First-principles data

Task: estimate the r²SCAN result for tetragonal lanthanum lutetium sulfide (LaLu4S5) [I4/mmm, #139] (spin-paired calculation).
Answer: volume 21 Å³ per atom

Task: estimate the r²SCAN result for tetragonal Rb-Na-Au compound RbNa2Au2 [I4/mmm, #139].
Answer: volume 29 Å³ per atom

Task: estimate the r²SCAN result for ScWBe2B2 [P-3m1].
Answer: volume 10 Å³ per atom

Q: What does r²SCAN+rVV10 give for monoclinic Eu2 O4 Si1 [C2/m, #12]?
A: The volume is 14 Å³ per atom.
Experimentally, Eu2 O4 Si1 (Pnma) has a volume of 14.10 Å³/atom (diffraction).

Task: estimate the r²SCANh result for tetragonal Ac4 Bi1 Br1 O4 [P4/mmm, #123].
Answer: volume 25 Å³ per atom

Task: estimate the r²SCAN result for tetragonal barium copper silver germanide (Ba3Cu2Ag4Ge6) [I4/mmm, #139].
Answer: volume 22 Å³ per atom

Q: What does PBE give for c-Zr3N4 [I-43d]?
A: The volume is 11 Å³ per atom.
Measurements on Zr3N4 (I-43d) find a volume of 10.94 Å³/atom (diffraction).

Q: What does r²SCAN+rVV10 give for CsAu [Pnma]?
A: The volume is 38 Å³ per atom.
In experiments on CsAu (Pm-3m), the volume is 38.60 Å³/atom (293 K, diffraction).